Simulation summary

When orthorhombic ZnPt₂Rh in Cmmm (-1.5% equibiaxial strain in (001)) is calculated with HSEsol, the frequency of the lowest Γ-point optical mode (negative values denote imaginary frequencies) is 78.48 cm⁻¹.

When L12 CrPt3 in Pm-3m (-1.5% biaxial strain in the (001) plane) is calculated with PET-OMat-S (machine-learned potential), the volume per atom is 15 A^3/atom. Experiment gives unstrained CrPt3 (Pm-3m) a volume of 14.52 Å³/atom (diffraction).